{"formula": "ScSr2VO6", "sg": "P4/mmm", "xc": "TPSS", "remark": "doubtful: it includes the strain energy of another functional's geometry", "enthalpy of formation [eV per atom]": -2.94}
{"formula": "RuNi3Si4", "sg": "Pm", "xc": "r2SCAN+rVV10", "enthalpy of formation [eV per atom]": -0.54}
{"formula": "AlIn2As3", "sg": "P-3m1, No. 164", "xc": "PET-OMAD-S (machine-learned potential)", "enthalpy of formation [eV per atom]": -0.11}
{"formula": "FeTiCa2O6", "sg": "P4/mmm, No. 123", "xc": "PBEsol", "enthalpy of formation [eV per atom]": -2.64}
{"formula": "WTi4CN4", "sg": "Imm2, No. 44", "xc": "SevenNet-0 (machine-learned potential)", "enthalpy of formation [eV per atom]": -1.30}
{"formula": "Zn5HgTe6", "sg": "Pm, No. 6", "xc": "PET-OMat-S (machine-learned potential)", "enthalpy of formation [eV per atom]": -0.41}
{"formula": "Fe3CrSi4", "sg": "R3, No. 146", "xc": "PBEsol", "enthalpy of formation [eV per atom]": -0.55}
{"formula": "silicon disulfide (SiS2)", "sg": "P21/c, No. 14", "xc": "r2SCAN+D3(BJ)", "remark": "doubtful: it includes the strain energy of another functional's geometry", "enthalpy of formation [eV per atom]": -0.82, "experiment": "SiS2 (Ibam): formation enthalpy = -250 kJ/mol (298 K, thermochemical tables)"}
{"formula": "WMgSr2Se6", "sg": "I4/m, No. 87", "xc": "PBEsol", "enthalpy of formation [eV per atom]": -1.00}
{"formula": "Ga3InSb2P6", "sg": "P-4m2, No. 115", "xc": "PBE", "remark": "doubtful: it includes the strain energy of another functional's geometry", "enthalpy of formation [eV per atom]": -0.01}
{"formula": "ReMoS2Se2", "sg": "P-6m2, No. 187", "xc": "PBE", "remark": "doubtful: it includes the strain energy of another functional's geometry", "enthalpy of formation [eV per atom]": -0.47}
{"formula": "NbSiC2", "sg": "P3m1, No. 156", "xc": "PBE", "enthalpy of formation [eV per atom]": 0.00}
{"formula": "ReInBa2O6", "sg": "Fm-3m, No. 225", "xc": "vdW-DF-C09", "remark": "doubtful: it includes the strain energy of another functional's geometry", "enthalpy of formation [eV per atom]": -2.45}
{"formula": "OsMnCrZr", "sg": "I-4m2, No. 119", "xc": "LDA", "remark": "doubtful: it includes the strain energy of another functional's geometry", "enthalpy of formation [eV per atom]": 0.14}
{"formula": "Sn2In2Au", "sg": "I4/mmm, No. 139", "xc": "PET-OMAD-S (machine-learned potential)", "enthalpy of formation [eV per atom]": -0.05}
{"formula": "AlVSe4", "case": "sheet", "xc": "PBEsol", "enthalpy of formation [eV per atom]": -0.59}
{"formula": "AlTi2La3O9", "sg": "P-3m1, No. 164", "xc": "MACE-MPA-0 (machine-learned potential)", "enthalpy of formation [eV per atom]": -3.37}
{"formula": "Ti2LuKO6", "sg": "Amm2, No. 38", "xc": "PBEsol", "remark": "doubtful: it includes the strain energy of another functional's geometry", "enthalpy of formation [eV per atom]": -3.04}
{"formula": "Fe2OsSi2P10", "sg": "P-1, No. 2", "xc": "PBE", "enthalpy of formation [eV per atom]": -0.30}
{"formula": "SnInAu4", "sg": "C2, No. 5", "xc": "PBEsol", "enthalpy of formation [eV per atom]": -0.12}
{"formula": "Al2IrTa", "sg": "I-4m2, No. 119", "xc": "vdW-DF-C09", "remark": "doubtful: it includes the strain energy of another functional's geometry", "enthalpy of formation [eV per atom]": -0.45}
{"formula": "Cr4GaSiC2", "sg": "P-6m2", "xc": "RPBE", "remark": "doubtful: it includes the strain energy of another functional's geometry", "enthalpy of formation [eV per atom]": -0.11}
{"formula": "Sb8Te9", "sg": "R-3m", "xc": "r2SCAN+D3(BJ)", "remark": "doubtful: it includes the strain energy of another functional's geometry", "enthalpy of formation [eV per atom]": -0.11}
{"formula": "tin(II) iodide (SnI2)", "case": "two-dimensional structure", "xc": "rSCAN", "remark": "doubtful: it includes the strain energy of another functional's geometry", "enthalpy of formation [eV per atom]": -0.68}
{"formula": "Mo3Si", "sg": "Fm-3m", "xc": "PBEsol", "remark": "doubtful: it includes the strain energy of another functional's geometry", "enthalpy of formation [eV per atom]": -0.09, "experiment": "Mo3Si (Pm-3n): formation enthalpy = -125.2 kJ/mol, or -0.3244 eV/atom (298 K, combustion calorimetry)"}
{"formula": "beta-silicon nitride", "case": "initialized in the P63 phase", "xc": "PBE+D3", "remark": "doubtful: it includes the strain energy of another functional's geometry", "enthalpy of formation [eV per atom]": -1.09, "experiment": "formation enthalpy = -828 kJ/mol (powder, 298.15 K, fluorine combustion calorimetry)"}
{"formula": "SnGeSSe", "sg": "Pm, No. 6", "xc": "LAK", "remark": "doubtful: it includes the strain energy of another functional's geometry", "enthalpy of formation [eV per atom]": -0.28}
{"formula": "gold dioxide (AuO2)", "sg": "Fd-3m, No. 227", "xc": "WC", "enthalpy of formation [eV per atom]": 0.25}
{"formula": "Sn2Au3Co3", "sg": "R3m, No. 160", "xc": "PBEsol", "remark": "doubtful: it includes the strain energy of another functional's geometry", "enthalpy of formation [eV per atom]": 0.15}
{"formula": "WNbO4", "sg": "I-4m2, No. 119", "xc": "PBEsol", "remark": "doubtful: it includes the strain energy of another functional's geometry", "enthalpy of formation [eV per atom]": -2.27}
{"formula": "Mg2MoN2F", "sg": "P-6m2", "xc": "r2SCAN", "remark": "doubtful: it includes the strain energy of another functional's geometry", "enthalpy of formation [eV per atom]": -1.32}
{"formula": "Si2GeP4", "sg": "P21/m", "xc": "r2SCAN", "enthalpy of formation [eV per atom]": 0.13}